First-principles data

| crystal | space group | system | theory | remark | result | measured |
|---|---|---|---|---|---|---|
| rhombohedral ordered Sc0.5Al0.5N | R-3m, #166 | - | PET-OMAD-S (machine-learned potential) | - | Hill shear modulus 147.5 GPa; polycrystalline Young's modulus (Hill) 363.3 GPa; C11 449.0 GPa; C12 127.2 GPa; C13 97.33 GPa; C33 488.4 GPa | - |
| In4Ga3As7 | R3m | - | GGA-PBEsol | doubtful | Hill shear modulus 27.09 GPa; polycrystalline Young's modulus (Hill) 70.61 GPa; C11 95.77 GPa; C12 47.55 GPa; C13 33.18 GPa; C33 118.9 GPa | - |
| B2 PdMg | - | - | PET-MAD-S 1.6 (machine-learned potential) | - | Hill shear modulus 30.72 GPa; polycrystalline Young's modulus (Hill) 82.92 GPa; C11 106.3 GPa; C12 84.67 GPa; C44 59.67 GPa; isotropic Poisson ratio (VRH) 0.350 | - |
| tetragonal MnCoB2 | I-4m2, #119 | - | PET-OMat-S (machine-learned potential) | - | Hill shear modulus 144.1 GPa; polycrystalline Young's modulus (Hill) 369.0 GPa; C11 385.0 GPa; C12 248.6 GPa; C13 178.6 GPa; C33 545.1 GPa | - |
| C | Fd-3m | - | PET-OMat-S (machine-learned potential) | - | Hill shear modulus 493.2 GPa; polycrystalline Young's modulus (Hill) 1066 GPa; C11 1000 GPa; C12 136.3 GPa; C44 538.9 GPa; isotropic Poisson ratio (VRH) 0.081 | shear modulus 520 GPa (diamond), Young's modulus 1141 GPa (diamond, natural diamond), C11 1076 GPa (diamond, 300 K), C12 125 GPa (diamond, single crystal, 298 K, adiabatic), C44 578 GPa (single crystal, 300 K), Poisson's ratio 0.07 (diamond, CVD) |
| rhombohedral Se | R-3, #148 | - | r2SCAN+D3(BJ) | - | Hill shear modulus 9.51 GPa; polycrystalline Young's modulus (Hill) 23.40 GPa; energy per atom referenced to the P3221 structure 24.72 meV per atom; isotropic Poisson ratio (VRH) 0.230 | Se (amorphous): Young's modulus 10.3 GPa (293 K), Poisson's ratio 0.323; Se (gray, P3121): shear modulus 6.46 GPa |
| rhombohedral LiGaS2 | R-3m, #166 | - | GGA-PBEsol | - | Hill shear modulus 42.68 GPa; polycrystalline Young's modulus (Hill) 104.2 GPa; C11 148.3 GPa; C12 44.75 GPa; C13 23.72 GPa | - |
| ScFe2 | Fd-3m | - | PET-OMat-S (machine-learned potential) | - | Hill shear modulus 65.60 GPa; polycrystalline Young's modulus (Hill) 157.9 GPa; C11 165.6 GPa; C12 50.25 GPa; C44 71.49 GPa; isotropic Poisson ratio (VRH) 0.203 | - |
| B1 InN | - | - | rev-vdW-DF2 | - | Hill shear modulus 96.80 GPa; polycrystalline Young's modulus (Hill) 241.3 GPa; relative energy vs. the wurtzite polymorph 176.1 meV per atom; isotropic Poisson ratio (VRH) 0.246; polycrystalline longitudinal elastic wave velocity vl 5.943 km s⁻¹; shear sound speed (polycrystalline) 3.448 km s⁻¹ | - |
| orthorhombic InGaNAs | I212121, #24 | - | PBE+D3(BJ) | - | Hill shear modulus 38.26 GPa; polycrystalline Young's modulus (Hill) 99.92 GPa; isotropic Poisson ratio (VRH) 0.306; Vickers hardness (empirical model) 5.777 GPa; polycrystalline longitudinal elastic wave velocity vl 4.818 km s⁻¹; shear sound speed (polycrystalline) 2.548 km s⁻¹ | - |
| orthorhombic Fe5Co6Pt | Pmmm, #47 | - | PET-OMat-S (machine-learned potential) | - | Hill shear modulus 75.98 GPa; polycrystalline Young's modulus (Hill) 200.6 GPa; isotropic Poisson ratio (VRH) 0.320; polycrystalline longitudinal elastic wave velocity vl 5.439 km s⁻¹; shear sound speed (polycrystalline) 2.797 km s⁻¹; Debye temperature derived from elastic moduli 409.7 K | - |
| Mg3Hg3Zn2Se8 | Cmm2 | on the lattice of Cd3Hg3Zn2Se8 | PET-OMat-S (machine-learned potential) | - | Hill shear modulus 18.05 GPa; polycrystalline Young's modulus (Hill) 46.80 GPa; isotropic Poisson ratio (VRH) 0.296; polycrystalline longitudinal elastic wave velocity vl 3.455 km s⁻¹; shear sound speed (polycrystalline) 1.859 km s⁻¹; Debye temperature derived from elastic moduli 202.2 K | - |
| hexagonal ordered W0.25Mo0.75N | P-6m2, #187 | - | MACE-MPA-0 (machine-learned potential) | - | Hill shear modulus 218.2 GPa; polycrystalline Young's modulus (Hill) 561.5 GPa; frequency of the highest optical mode at Γ in the computed cell 618.1 cm-1; configurational energy (P-3m1 ordering taken as zero) 0.511 meV per atom | - |
| omega-Ti | - | - | PET-MAD-S 1.6 (machine-learned potential) | - | Hill shear modulus 55.94 GPa; polycrystalline Young's modulus (Hill) 142.2 GPa; C11 178.3 GPa; C12 78.44 GPa; C13 48.12 GPa; C33 225.7 GPa | shear modulus 60 GPa (polycrystal, resonant ultrasound), Young's modulus 152 GPa (polycrystal, resonant ultrasound), C11 178.9 GPa (300 K, measured polycrystal stiffness), C12 90.2 GPa (300 K, measured polycrystal stiffness), C13 60.8 GPa (300 K, measured polycrystal stiffness), C33 228.4 GPa (300 K, measured polycrystal stiffness) |
| trigonal ScYAlN3 | P3m1, #156 | - | MACE-MPA-0 (machine-learned potential) | - | Hill shear modulus 107.6 GPa; polycrystalline Young's modulus (Hill) 269.5 GPa; C11 333.5 GPa; C12 127.0 GPa; C13 81.45 GPa; C33 382.5 GPa | - |
| HAlO2 | Pa-3 | - | PET-OMat-S+D3(BJ) (machine-learned potential) | - | Hill shear modulus 145.6 GPa; polycrystalline Young's modulus (Hill) 356.4 GPa; C11 436.0 GPa; C12 104.3 GPa; C44 133.5 GPa; isotropic Poisson ratio (VRH) 0.224 | HAlO2 (Pmn21): shear modulus 145.2 GPa (single crystal, Brillouin scattering) |